Calculated properties

| crystal | space group | method | PBEsol-calculated K_Reuss at 300 K [GPa] | expt. |
|---|---|---|---|---|
| D022 TiAl3 | I4/mmm | PBEsol, Reuss's bound at 300 K | 107 | bulk modulus 97 GPa (ultrasonic pulse echo) |
| ScZr2C3 | P-3m1 | PBEsol, Reuss's bound at 300 K | 200.1 | - |